DFT results

[PET-OMat-S (machine-learned potential)] Ni2Cu3Al5 (space group P4/mmm): atomic volume = 13 Å³/atom
[DFT (PBE)] KLaSn2O6 (space group Amm2), -2% biaxial strain in the (010) plane: atomic volume = 14 Å³/atom
[DFT (LDA)] Ca3CrN3 (space group P63/m), at 5 GPa (remark: doubtful): atomic volume = 15 Å³/atom [measured: Ca3CrN3 (Cmcm) at ambient pressure: volume 15.72 Å³/atom (diffraction)]
[DFT (LDA)] Ru2Ni (space group P-3m1): atomic volume = 12 Å³/atom
[MACE-MPA-0 (machine-learned potential)] GeS (space group R3m): atomic volume = 21 Å³/atom [measured: GeS (Pnma): volume 20.48 Å³/atom (diffraction)]
[SevenNet-0 (machine-learned potential)] AuGaAl (space group F-43m), +1.5% biaxial strain in the (001) plane: atomic volume = 19 Å³/atom
[DFT (PBEsol)] rutile VO2 (space group P42/mnm): atomic volume = 10 Å³/atom [measured: volume 9.77 Å³/atom (diffraction)]
[DFT (r2SCAN)] Ag2Cu2Al (space group Immm), biaxial ε∥ = -1.2%, (100) plane: atomic volume = 14 Å³/atom